DFT results

Sr3YTi2O8 (P4mm)
functional: DFT (r2SCAN)
remark: the magnetic order is undecided
net magnetic moment μ: 0.04 μ_B/atom

Na2CdGeO4 (Pmn21)
functional: DFT (r2SCAN)
volumetric mass density: 4.24 g/cc
energy relative to competing phases: 9 meV per atom
atomization energy per atom: 4.07 eV atom⁻¹

Li3MnSb2 (I-42d)
functional: DFT (r2SCAN)
largest atom-resolved magnetic moment: 4.15 μB
saturation magnetization: 0.35 T
abs(P(E_F)): 100 %
energy gain of the FM state over the most stable alternative spin configuration: 93 meV per magnetic atom

Li2CuAlP2 (P-4m2)
functional: r2SCAN+rVV10
formation enthalpy: -0.62 eV atom⁻¹

LiSiB (F-43m), no spin
functional: DFT (r2SCAN)
volumetric mass density: 2.28 g/cc
atomization energy per atom: 3.92 eV atom⁻¹

PbPtF6 (R-3m)
functional: r2SCAN+rVV10
formation enthalpy: -2.01 eV atom⁻¹

Na4NiSbO6 (C2)
functional: r2SCAN+U
remark: the magnetic order is undecided
net magnetic moment μ: 0.08 μ_B/atom

CsScSiO4 (F-43m)
functional: DFT (r2SCAN)
volumetric mass density: 3.19 g/cc
energy relative to competing phases: 57 meV per atom
atomization energy per atom: 6.04 eV atom⁻¹

AgBiP2Se6 (R-3)
functional: DFT (r2SCAN)
mean atomic volume: 27.6 Å^3/atom
lab value: volume = 25.30 Å³/atom (293 K, diffraction)

TiBAsO6 (P1)
functional: hybrid DFT (HSE06)
mean atomic volume: 12.8 Å^3/atom

olivine FePO4 (Pnma)
functional: hybrid DFT (HSE06)
redshift of the HSE06 gap E_g upon FM alignment of the moments: 0.42 eV
HSE06 band gap in the ferromagnetic state: 2.91 eV

ordered Fe3Ge0.5Si0.5 (P4/mmm)
functional: DFT (r2SCAN)
formation enthalpy: -0.11 eV atom⁻¹

PbAs2O6 (P-31m)
functional: r2SCAN+rVV10
calculated smallest direct band-gap energy E_g,dir: 3.36 eV

KCo4Se4 (I4/mmm)
functional: PBEsol+Gutzwiller
mass enhancement in the Gutzwiller approximation: 1.34
electronic specific heat coefficient per formula unit (Gutzwiller approximation): 42.4 mJ/(mol K²)
r.m.s. on-site magnetic moment per Cartesian component at the largest-moment site (Gutzwiller method): 1.52 μB

ordered Mg2.5Zn0.5Bi2 (P3m1)
functional: HSE06+D3
calculated band-gap energy: 0.00 eV

UTaN2 (P63/mmc)
functional: DFT (r2SCAN)
mean atomic volume: 12.3 Å^3/atom

(H3O)2Ca(SO4)2 (P-1)
functional: r2SCAN+D3
volumetric mass density: 2.09 g/cc
energy relative to competing phases: 27 meV per atom

Gd2MoO6 (Ccce)
functional: DFT (r2SCAN)
net magnetic moment μ: 0.00 μ_B/atom

Ba3Yb2O5Te (P4/mmm)
functional: DFT (PBEsol)
f → unoccupied band transition energy within Hubbard-I: 7.0 eV

CdRh2Se4 (Fd-3m)
functional: hybrid DFT (HSE06)
calculated smallest direct band-gap energy E_g,dir: 1.50 eV

I4O10 (P-1)
functional: r2SCAN+D4
volumetric mass density: 4.65 g/cc
energy relative to competing phases: 74 meV per atom
lab value: I4O10 (P21/c): density = 4.98 g/cm³ (298 K)

GeAsSe (Pnna)
functional: hybrid DFT (HSE06)
calculated band-gap energy: 2.27 eV

TmBi2O4I (P4/mmm)
functional: hybrid DFT (HSE06)
remark: 4f levels left out
calculated smallest direct band-gap energy E_g,dir: 2.85 eV

Sr2Cu2O5 (P4/mmm)
functional: DFT (PBEsol)
formation enthalpy: -1.60 eV atom⁻¹